First-principles data

| Compound | Symmetry | System | Method | Remark | Result | measured |
|---|---|---|---|---|---|---|
| Sn3Ge4Si3 | Imm2 | +1.5% biaxial strain in the (001) plane | GFN1-xTB (tight binding) | - | V/N 26.3 A^3/atom | - |
| F3HgTl | #221 | - | r2SCAN meta-GGA | - | conduction-band effective mass 0.63 m_e | - |
| carbon tetrabromide phase II | - | at 8 GPa | rev-vdW-DF2 | - | calculated minimum direct band gap 2.209 eV | - |
| CCoMnSi2Y2 | #8 | - | GGA-PBEsol | - | V/N 15.1 A^3/atom | - |
| HfPd2In | P4/mmm | +1.5% uniaxial strain along [100], other dimensions held | HSEsol | - | calculated band-gap energy 0.00 eV | unstrained HfPd2In (Heusler, Fm-3m): band gap = 0 eV (a metal, no gap) |
| Cs2NaP | #194 | - | vdW-DF3-opt2 | - | calculated band-gap energy 0.39 eV | - |
| neptunium | #129 | +1.2% biaxial strain in the (001) plane | SOGGA11 | - | D(E) averaged from about 0.2 eV below to about 0.2 eV above E_F 2.110 states/eV per atom; mean magnitude of the group velocity on the Fermi surface 2.112 10⁵ m/s; energy relative to the unstrained structure 8.881 meV atom⁻¹; mean biaxial stress (tension positive) 6.187 GPa | - |
| GaInSbAs | Pmm2 | - | r2SCAN meta-GGA | - | reflectance (589 nm) 39.33 %; refractive index at 589 nm 3.873; extinction coefficient at 589 nm 1.337; refractive index at 193 nm 0.959; extinction coefficient at 193 nm 2.352 | - |
| CO2 | P42/mnm | at 1 GPa | HSE06+D3 | doubtful: two programs disagree under rVV10 | lattice parameter along the a axis 4.187 angstrom; dilatation ΔV/V -9.245 % | - |
| Hg4STe3 | P3m1 | - | r2SCAN meta-GGA | - | elastic tensor component C44 10.84 GPa; polycrystalline Poisson's ratio ν (Hill average) 0.371; longitudinal sound velocity v_l (polycrystalline) 2.798 km/s; transverse acoustic velocity v_T in polycrystalline form 1.266 km/s; elastic Debye temperature θ_D 132.2 K | - |
| Ag3Rh3Ru2 | #25 | - | GGA-PBEsol | - | V/N 14.6 A^3/atom | - |
| C8H8Br4 | #14 | - | r2SCAN+D3(BJ) | - | V/N 13.1 A^3/atom | volume = 13.40 Å³/atom (173 K, diffraction) |
| SiTa6W | #200 | - | HSE06 hybrid DFT | - | enthalpy of formation -0.19 eV/atom | - |
| ordered W0.5Mo0.5S2 | #187 | - | GFN1-xTB (tight binding) | doubtful: it relaxed to a cell whose proportions differ from the given one's by over 8% | V/N 17.3 A^3/atom | - |
| V4PbSiN2 | P2/m | - | PET-OMAD-S (machine-learned potential) | - | Voigt–Reuss–Hill shear modulus 50.05 GPa; isotropic Young's modulus in the Voigt–Reuss–Hill (VRH) scheme 136.6 GPa; polycrystalline Poisson's ratio ν (Hill average) 0.364; longitudinal sound velocity v_l (polycrystalline) 5.470 km/s; transverse acoustic velocity v_T in polycrystalline form 2.527 km/s; elastic Debye temperature θ_D 366.4 K | - |
| Co4CuTi | #216 | - | MACE-MPA-0 (machine-learned potential) | - | V/N 12.1 A^3/atom | - |
| KCO2H | #63 | - | r2SCAN meta-GGA | - | lattice parameter along the a axis 5.901 angstrom; b-axis lattice constant 6.725 angstrom; c 6.866 angstrom; mass per unit volume 2.051 g/cm^3; ⟨d_NN⟩ 1.510 angstrom | - |
| CsScSe2 | C2/c | - | HSE06 hybrid DFT | - | conduction-band effective mass 1.36 m_e | - |
| GeNiV | #62 | - | r2SCAN meta-GGA | - | enthalpy of formation -0.36 eV/atom | - |
| BaFeLaO6Ta | #8 | on the lattice of BaLaFeBiO6 | HSE06 hybrid DFT | - | maximum local spin moment 3.698 μB | - |
| Al3As7In2Tl2 | #160 | on the lattice of In2Tl2Al3Sb7 | GGA-PBEsol | - | calculated band-gap energy 0.00 eV | - |
| AgCr4MnSe8 | #216 | -0.8% biaxial strain in the (001) plane | HSE06 hybrid DFT | - | calculated band-gap energy 0.00 eV | - |
| Ga2Mg3Pd4 | #164 | +2.4% biaxial strain in the (0001) plane | r2SCAN meta-GGA | - | V/N 15.9 A^3/atom | - |
| PtTe4Ti | #10 | at 4 GPa | r2SCAN+D3(BJ) | - | D(E) averaged from about 0.2 eV below to about 0.2 eV above E_F 0.523 states/eV per atom | - |